Q: What does r2SCAN+rVV10 give for Ba₂TeI₂ in R-3m, No. 166?
A: The mean atomic volume is 47.8 Å³ per atom.

Q: What does PBEsol give for LaSbS in I4/mmm, No. 139?
A: The mean atomic volume is 25.5 Å³ per atom.

Task: estimate the r2SCAN result for BeCa₄Si₂N₆ in Fddd, No. 70.
Answer: mean atomic volume 12.9 Å³ per atom

Q: What does r2SCAN+D4 give for ThC₂N₄ in I4/mmm, No. 139?
A: The mean atomic volume is 13.3 Å³ per atom.

As measured, LiNbO3 (R3c) has a volume of 10.63 Å³/atom (293 K, diffraction).
Task: estimate the PBE0 result for ferroelectric lithium niobate.
Answer: mean atomic volume 10.5 Å³ per atom

Task: estimate the r2SCAN result for Ca₃K₂Si₃O₁₀ in P-1, No. 2.
Answer: mean atomic volume 13.6 Å³ per atom

Q: What does r2SCAN+rVV10 give for InScOBr₂ in Cmcm, No. 63?
A: The mean atomic volume is 25.2 Å³ per atom.

Q: What does r2SCAN+rVV10 give for ThBrCl in P3m1?
A: The mean atomic volume is 27.6 Å³ per atom.